First-principles data

## Pt2GeSi (Pmc21), +1.5% biaxial strain in the (001) plane
GGA-PBE results
DOS near E_F (about ±0.2 eV): 0.265 states/eV per atom
total energy per atom referenced to zero strain: 4.598 meV atom⁻¹
mean biaxial stress (tension positive): 2.929 GPa

## ZrTi3O8 (C222), -1.6% uniaxial strain along [001]
GGA-PBE results
volume: 12 Å³/atom

## MoSeTe (P-6m2)
rev-vdW-DF2 results
computed band-gap energy: 0.5 eV

## La2PdAuSi4 (Amm2)
MACE-MPA-0 (machine-learned potential) results
volume: 21 Å³/atom

## 1T-platinum ditelluride
rev-vdW-DF2 results
softest optical mode frequency at q = 0 (negative if unstable): 104.0 cm⁻¹

## WNbS4 (P-6m2), +1% biaxial strain in the (0001) plane
GFN1-xTB (tight binding) results
volume: 17 Å³/atom

## ordered SnS0.75Te1.25 (Pm)
vdW-DF-cx results
DOS near E_F (about ±0.4 eV): 0.333 states/eV per atom

## ordered CdSe0.5Te0.5 (R-3m), uniaxially strained by +2.4% along [0001]
GGA-PBEsol results
cell length a: 4.060 Å
unit-cell parameter c: 20.93 Å
mass density: 7.195 g/cm³
average nearest-neighbor distance ⟨d_NN⟩: 2.886 Å
shortest Cd–neighbor distance in the first coordination shell: 2.848 Å
longest Cd–X distance (X = first-shell neighbor): 2.999 Å

## Ga3As2Sb (Cm), uniaxially strained by -1.6% along [001]
PET-OMat-S (machine-learned potential) results
total energy per atom referenced to zero strain: 1.866 meV atom⁻¹
stress along the uniaxial loading direction (positive for tension): -1.420 GPa

## β-silicon nitride, (10-10) plane strained biaxially by +1%
GFN1-xTB (tight binding) results
CBM effective mass: 1.30 m_0
lab value: Si3N4 (amorphous): electron mass 0.5 m_e (film, approximate value)

## HfSSe (R3m)
PBE+D3(BJ) results
formation energy from the elements: -1.3 eV per atom

## alpha-sodium hydroxide
SevenNet-0 (machine-learned potential) results
volume: 11 Å³/atom
lab value: NaOH (P21/m): volume 10.98 Å³/atom (diffraction)

## Tl2Ga2SeTe3 (Cmcm)
GGA-PBEsol results
formation energy from the elements: -0.4 eV per atom

## AuCuCl2 (P3m1)
WC results
volume: 21 Å³/atom

## WReO6, sheet, +4.8% biaxial strain in its plane
PET-MAD-S 1.6 (machine-learned potential) results
total energy per atom referenced to zero strain: 72.89 meV atom⁻¹
avg. in-plane σ_2D (tension > 0): 13.11 N/m

## 2H-gallium(III) arsenide
LDA results
bulk elastic modulus: 74 GPa
lab value: GaAs (phase not stated): bulk modulus 76.9 GPa (77 K)